Calculated properties

When Ga3Sc5 (P63/mcm) is measured, a = 8.067, c = 6.036 Å (Si3Mn5 type). Ga$_3$Sc$_5$ in P6$_3$/mcm, #193 was studied in BLYP, where its length of lattice vector a equals 8.169 Å and its unit-cell parameter c equals 6.112 Å.
Experimentally, NaLuS2 (R-3m) has a = 3.891, c = 19.85 Å (300 K, diffraction). NaLuS2 in R-3m was studied in HSEsol, where its length of lattice vector a equals 3.862 Å and its unit-cell parameter c equals 19.729 Å.
When B3NO10Pb3 (Pnma) is measured, a = 10.348, b = 7.891, c = 11.212 Å (293 K, diffraction, on the paper's own axes). Within PBE0, B$_3$NO$_{10}$Pb$_3$ in Pnma, #62 is found to have a length of lattice vector a of 10.499 Å, a cell length b of 8.044 Å and a unit-cell parameter c of 11.245 Å.
When BiTeI (P3m1) is measured, a = 4.31, c = 6.83 Å (CdI2 type (C6)). bismuth telluroiodide in P3m1, #156 was studied in rev-vdW-DF2, where its length of lattice vector a equals 4.377 Å and its unit-cell parameter c equals 6.919 Å.